Nb5Fe [Cmmm]
functional: PBEsol
mean atomic volume: 16.2 Å³/atom

titanium trisulphide (TiS3) [#11]
functional: HSE06+D3
mean atomic volume: 18.4 Å³/atom
measured: volume 18.12 Å³/atom (293 K, diffraction)

KInI3 [R3]
functional: r2SCAN
mean atomic volume: 44.9 Å³/atom

monoclinic barium bismuth oxide [#12]
functional: PET-OMat-S (machine-learned potential)
mean atomic volume: 17.2 Å³/atom
measured: volume 16.51 Å³/atom (diffraction)

Ta4Se3S5 [#8]
functional: HSE06+D3(BJ)
mean atomic volume: 19.4 Å³/atom

Al2InAsSb2 [#44]
functional: r2SCAN
mean atomic volume: 28.9 Å³/atom

Hf3Zn2In [P4/mmm]
functional: PBEsol
mean atomic volume: 18.5 Å³/atom

Ru2WTi3 [#123]
functional: r2SCAN
mean atomic volume: 14.9 Å³/atom

uranium tetraaluminide (UAl4) [#74]
functional: SevenNet-l3i5 (machine-learned potential)
remark: not the ground state
mean atomic volume: 18.7 Å³/atom

CdLi2SiSeS2Te [#1]
functional: MACE-MPA-0 (machine-learned potential)
mean atomic volume: 24.2 Å³/atom

Y5ScN6 [C2/m]
functional: r2SCAN
mean atomic volume: 14.1 Å³/atom

CdHg3Te4 [#7]
functional: BEEF-vdW
mean atomic volume: 38.1 Å³/atom

BaMnCoP2 [I-4m2]
functional: PET-OMat-S (machine-learned potential)
mean atomic volume: 18.4 Å³/atom

MgPSe3 [#148]
functional: PET-OMat-S+D3(BJ) (machine-learned potential)
mean atomic volume: 23.2 Å³/atom
measured: volume 23.91 Å³/atom (diffraction)

Sn3Y4La2O2 [#139]
functional: r2SCAN
mean atomic volume: 25.8 Å³/atom

Ca4PbBa3Te8 [#139]
functional: r2SCAN
mean atomic volume: 37.6 Å³/atom

3R-WS2 [R3m]
functional: rev-vdW-DF2
mean atomic volume: 18.0 Å³/atom
measured: volume 17.74 Å³/atom (diffraction)

Sn3Cl8 [#14]
functional: rVV10
mean atomic volume: 27.4 Å³/atom

In5Sr [#65]
functional: r2SCAN
mean atomic volume: 27.7 Å³/atom

BiSc6Se3 [#11]
functional: r²SCAN+rVV10
mean atomic volume: 22.4 Å³/atom

ZrTl2Br6 [#148]
functional: rev-vdW-DF2
mean atomic volume: 32.1 Å³/atom

In2Sc4LuY3N10 [#5]
functional: MACE-MPA-0 (machine-learned potential)
mean atomic volume: 12.9 Å³/atom

Al2Co3Mg [#123]
functional: PBEsol
mean atomic volume: 11.9 Å³/atom

SnAg5 [#12]
functional: WC
mean atomic volume: 17.7 Å³/atom